First-principles data

## ordered CaMo0.5W0.5O4 (I-4, #82), superlattice with 1/1 periodicity
AM05 results
remark: doubtful: it includes the strain energy of another functional's geometry
formation energy from the elements: -2.55 eV atom⁻¹

## RbLaS2 (R-3m, #166)
HSE results
remark: doubtful
calculated band gap: 3.50 eV
measured: RbLaS2 (R-3m): band gap 3.84 eV (doped, band edge in photoluminescence excitation)

## MnIr2Co (P4/mmm)
RPA@PBEsol results
remark: doubtful: it includes the strain energy of another functional's geometry
formation energy from the elements: -0.12 eV atom⁻¹

## FeCoPt6 (R-3m, #166), superlattice with 2/2 periodicity
r²SCAN results
formation energy from the elements: -0.22 eV atom⁻¹

## ordered Ti3Ta0.5Nb0.5 (Pmm2, #25), superlattice with 1/1 periodicity
GGA-PBEsol results
formation energy from the elements: 0.07 eV atom⁻¹

## ZnSiSbAs (C2, #5), superlattice with 3/3 periodicity
GGA-PBEsol results
atomic volume: 24.2 Å3/atom

## ordered Sn0.5Ge0.5S (Pmc21, #26), superlattice with 1/1 periodicity
r²SCAN results
calculated band gap: 1.05 eV

## Sc3Pt2 (P-3m1, #164)
OFR2 results
N(E) within ~0.4 eV of E_F: 0.557 states/eV per atom

## ScRuGa (Imma, #74)
r²SCAN results
unit-cell parameter a: 5.208 angstrom
cell length b: 5.486 angstrom
lattice constant c: 6.868 angstrom
D_calc: 7.303 g/cc
mean nearest-neighbor separation: 2.646 angstrom
average distance between Ru and its 12 nearest neighbours: 2.812 angstrom

## NaTiS2 (P-3m1, #164)
SevenNet-l3i5 (machine-learned potential) results
atomic volume: 18.4 Å3/atom
measured: NaTiS2 (R-3m): volume 17.87 Å³/atom (diffraction)

## Cd2In2BiSbSe2 (Pm, #6), superlattice with 2/2 periodicity
MVS results
calculated band gap: 0.48 eV

## B2AsP (P-4m2), 3 + 3 superlattice
DD-PBE0 results
calculated band gap: 1.39 eV

## Sr4Ag4AsPBi2 (P3m1), 1 + 1 superlattice
HSE results
remark: doubtful: it includes the strain energy of another functional's geometry
formation energy from the elements: -0.73 eV atom⁻¹

## Y4PdAuPb2 (P-1, #2), superlattice with 2/2 periodicity
AM05 results
remark: doubtful: it includes the strain energy of another functional's geometry
formation energy from the elements: -0.69 eV atom⁻¹

## ZrSn (Cmcm, #63)
HSE results
N(E) within ~0.4 eV of E_F: 0.379 states/eV per atom

## LaAg2AlIn (P4/mmm, #123), superlattice with 2/2 periodicity
PET-OMat-S (machine-learned potential) results
formation energy from the elements: -0.33 eV atom⁻¹

## Ti4GaCuZn6 (P2/m, #10), superlattice with 1/1 periodicity
PET-OMat-S (machine-learned potential) results
G_VRH: 63.87 GPa
Young's modulus (Voigt–Reuss–Hill average): 158.6 GPa
polycrystalline Poisson's ratio ν (Hill average): 0.241
v_L (polycrystal): 5.338 km s⁻¹
polycrystalline shear wave velocity: 3.116 km s⁻¹
θ_D from elastic constants: 416.4 K

## ordered Y3Ru2Zn0.5Cd0.5 (P4/mmm, #123), superlattice with 1/1 periodicity
WC results
remark: doubtful: it includes the strain energy of another functional's geometry
formation energy from the elements: -0.36 eV atom⁻¹

## TiGe (Pnma, #62)
GGA-PBEsol results
N(E) within ~0.4 eV of E_F: 0.430 states/eV per atom

## AlGaTe3 (Imm2, #44), superlattice with 1/1 periodicity
WC results
formation energy from the elements: -0.30 eV atom⁻¹

## CrFeCoRu (I-4m2, #119), superlattice with 1/1 periodicity
OFR2 results
remark: doubtful: it includes the strain energy of another functional's geometry
formation energy from the elements: 0.11 eV atom⁻¹

## L12 TiPd3
EAM (force field) results
atomic volume: 15.7 Å3/atom
measured: volume 13.94 Å³/atom (diffraction)

## HfFeIrAl (F-43m, #216)
RPA@r²SCAN results
formation energy from the elements: -0.76 eV atom⁻¹

## Hg5ZnSe2Te4 (P3m1)
WC results
calculated band gap: 0.00 eV